First-principles data

According to r2SCAN meta-GGA, MgIrB (P6222) has a D(E_F) of 0.24 per eV per atom.
At the r2SCAN meta-GGA level, Na2SrCeO4 (P2/m) shows a splitting of the top two valence bands of 0.26 eV.
At the r2SCAN+U level, Sr3LaMn2W2O12 (P21) shows an electron DOS effective mass of 1.8 m₀, an effective density of states at the conduction band edge at 300 K of 6.1e+19 per cm³, a separation between the lowest conduction band and the next one of the same spin of 0.27 eV, a hole effective mass of 3.6 m₀, a m_h* (DOS) of 3.7 m₀ and an effective DOS N_v (T = 300 K) of 1.8e+20 per cm³.
At the r2SCAN meta-GGA level, Hf3Co2Cu3 (P-62m) shows an enthalpy of formation of -0.16 eV per atom.
According to r2SCAN+rVV10, (C2H6OS)(CH2Cl2) (P-1) has a per-atom electron population of the occupied S(3p) states of 2.6, an occupied S 3p band centre relative to the VBM of -4.37 eV, a per-atom electron population of the occupied Cl(3p) states of 5.1 and an occupied Cl 3p band centre relative to the VBM of -3.07 eV.
According to r2SCAN+rVV10, RbVH2Cl8 (P-1) has a m_h* (12° from a) of 1.9 m₀, a hole effective mass at 11° from the normal to the ac plane of 4.8 m₀ and a m_h* (11° from c) of 9.1 m₀.
According to r2SCAN meta-GGA, Ag3Au4Zn2 (C2/m) has a cell volume per atom of 16.7 Å^3/atom.
At the r2SCAN+U level, K4MnF6 (R-3c) shows a magnetization of 0.31 T.
According to r2SCAN+rVV10, CuMnP2S6 (C2) has an effective mass of electrons of 1.60 m₀.
According to r2SCAN meta-GGA, TiAu4Zn5 (P4/mmm) has a d ln M/d ln V of 1.12 and a bulk modulus under hydrostatic loading of 130 GPa.
At the r2SCAN meta-GGA level, Cu3Sb2 (Ibam) shows an electric field gradient (EFG) V_zz at antimony nuclei of 3.05 ×10²¹ V/m², an asymmetry parameter of the electric field gradient at Sb of 0.62, an absolute value of the nuclear quadrupole coupling constant of antimony of 40.1 MHz and a highest nuclear quadrupole resonance frequency of antimony of 11.3 MHz.
At the r2SCAN+rVV10 level, C18H4CuF10N2O4 (P-1) shows a Pugh's ductility index (B/G) of 2.59, a longitudinal speed of sound of 3.29 km s⁻¹, a v_t of 1.66 km s⁻¹, an average sound speed v_avg of 1.86 km s⁻¹, a Debye temperature θ_D of 247 K and a minimal lattice thermal conductivity (k_min) of 0.73 W/(m K).
At the r2SCAN meta-GGA level, TiTa2Al (P4/mmm) shows a cell volume per atom of 17.1 Å^3/atom.
According to r2SCAN meta-GGA, Ca2Ru2B2C (C2/m) has a single-crystal elastic constant C44 of 24.4 GPa, a single-crystal elastic constant C55 of 55.8 GPa, a single-crystal elastic constant C66 of 57.2 GPa, a single-crystal elastic constant C15 of -6.3 GPa, a single-crystal elastic constant C25 of 7.9 GPa and a single-crystal elastic constant C35 of -10.9 GPa.
According to r2SCAN meta-GGA, BaPt2Cd4 (P42/mnm) has a N(E_F) with SOC of 0.34 per eV per atom.
At the HSE06 hybrid DFT level, monazite-type BiPO4 shows a calculated electronic band gap of 5.33 eV. Experimentally, it has a band gap of 3.87 eV (powder, diffuse reflectance).